orthorhombic CrRh in Pmma, at 4 GPa / HSE06 hybrid DFT / cell volume per atom: 12.2 Å³ per atom
BaMg in Fd-3m / r²SCAN-L / cell volume per atom: 35.7 Å³ per atom
tetragonal WO3 (tungsten(VI) oxide) in P-42_1m, +1.5% biaxial strain in the (001) plane / SCAN+rVV10 / cell volume per atom: 14.0 Å³ per atom; vs measured: unstrained WO3 (P21/c): volume 13.22 Å³/atom (diffraction)
cubic MgScPtZn in F-43m / DFT-LDA / cell volume per atom: 16.2 Å³ per atom
Ru3Zn in P-6m2 / r2SCAN meta-GGA / cell volume per atom: 13.6 Å³ per atom
rhombohedral CdHfN2 in R-3m, +1.6% biaxial strain in the (0001) plane / HSE06 hybrid DFT / cell volume per atom: 12.8 Å³ per atom
hexagonal PtCu in P6_3/mmc / HSE12 / cell volume per atom: 13.7 Å³ per atom
Ga3PAs2 in P3m1 / MS2 / cell volume per atom: 22.2 Å³ per atom
A15 W3Si / DFT (PBEsol) / cell volume per atom: 14.7 Å³ per atom
hexagonal In5C3N in P6_3mc / PET-MAD-S 1.6 (machine-learned potential) / cell volume per atom: 16.7 Å³ per atom
orthorhombic HfWVN3 in Imm2 / TM (remark: doubtful: it relaxed to a cell whose proportions differ from the given one's by over 8%) / cell volume per atom: 10.3 Å³ per atom
PtAu5 in C2/m, at 8 GPa / HSE12 / cell volume per atom: 16.4 Å³ per atom
orthorhombic Hf2ZrVZn2Ga2 in C222 / r²SCAN+SOC / cell volume per atom: 16.9 Å³ per atom
orthorhombic NbW in Imma / DFT (PBEsol) / cell volume per atom: 16.4 Å³ per atom
monoclinic Ag2B2SeTe3 in C2 / DFT (PBEsol) / cell volume per atom: 22.0 Å³ per atom
hexagonal Ga2Sb in P6_3/mmc, -1.2% uniaxial strain along [0001] / PET-OMAD-S (machine-learned potential) / cell volume per atom: 21.3 Å³ per atom
double perovskite strontium aluminum niobate, -0.8% uniaxial strain along [110] / PET-OMat-S (machine-learned potential) / cell volume per atom: 12.2 Å³ per atom
In3NPSb in P3m1 / DFT (PBEsol) / cell volume per atom: 24.4 Å³ per atom
orthorhombic B4PAsSb2 in Amm2, +1.5% biaxial strain in the (010) plane / DFT (PBEsol) / cell volume per atom: 15.5 Å³ per atom
spinel zinc gallate / PET-OMat-S (machine-learned potential) / cell volume per atom: 10.8 Å³ per atom
monoclinic CoNi3Al2 in P2/m / HISS (remark: doubtful: it relaxed to a cell whose proportions differ from the given one's by over 8%) / cell volume per atom: 11.8 Å³ per atom
tetragonal ordered Ge0.125Si0.875 in P-4m2, +3% biaxial strain in the (001) plane / r2SCAN meta-GGA / cell volume per atom: 21.2 Å³ per atom
WPt2 in I4/mmm / rev-vdW-DF2 / cell volume per atom: 15.6 Å³ per atom
Mg2PdH4 in I4/mmm / r2SCAN meta-GGA / cell volume per atom: 9.0 Å³ per atom